With HSE06, on the structure from r2SCANh, of the electrons alone, at long wavelengths, we obtain for LuZnGaO4 (R3m) a n (HSE06) of 1.912 and an optical birefringence from the HSE06 hybrid functional of 0.016.

Calculations on Hg2GeSiP4 (I-4, #82) with HSE06, on the structure from r2SCANh, of the electrons alone, at long wavelengths yield a n (HSE06) of 3.396 and an optical birefringence from the HSE06 hybrid functional of 0.053.

Calculations on SrNi4O8 (R-3m, #166) with HSE06, on the structure from r2SCAN+U, of the electrons alone, at long wavelengths yield a n (HSE06) of 2.414 and an optical birefringence from the HSE06 hybrid functional of 1.042.

With HSE06, on the structure from r2SCAN, of the electrons alone, at long wavelengths, we obtain for barium zinc niobate (P-3m1, #164) a n (HSE06) of 2.109 and an optical birefringence from the HSE06 hybrid functional of 0.022.

With HSE06, on the structure from r2SCAN, of the electrons alone, at long wavelengths, we obtain for K2Hg3Ge2Se8 (Aea2) a n (HSE06) of 2.358 and an optical birefringence from the HSE06 hybrid functional of 0.246.

Calculations on BiMg2FeO6 (R3) with HSE06, on the structure from r2SCAN+U, of the electrons alone, at long wavelengths yield a n (HSE06) of 2.077 and an optical birefringence from the HSE06 hybrid functional of 0.200.

Calculations on Ca3Ga2Ge3O12 garnet with HSE06, on the structure from r2SCAN, of the electrons alone, at long wavelengths yield a n (HSE06) of 1.830 and an optical birefringence from the HSE06 hybrid functional of 0.000. Experiment gives it a refractive index of 1.814 (powder, at 589 nm, grain immersion).

With HSE06, on the structure from r2SCAN, of the electrons alone, at long wavelengths, we obtain for Ca2Si5N8 (Cc) a n (HSE06) of 1.980 and an optical birefringence from the HSE06 hybrid functional of 0.026.

With HSE06, on the structure from r2SCANh, of the electrons alone, at long wavelengths, we obtain for LiNb2O5 (P2_1/c, #14) a n (HSE06) of 2.654 and an optical birefringence from the HSE06 hybrid functional of 0.766.

With HSE06, on the structure from r2SCANh, of the electrons alone, at long wavelengths, we obtain for Na2Te2O7 (Imma) a n (HSE06) of 1.817 and an optical birefringence from the HSE06 hybrid functional of 0.058.

Calculations on Mg3VO4 (Pm-3m) with HSE06, on the structure from r2SCAN+U, of the electrons alone, at long wavelengths yield a n (HSE06) of 1.873 and an optical birefringence from the HSE06 hybrid functional of 0.000.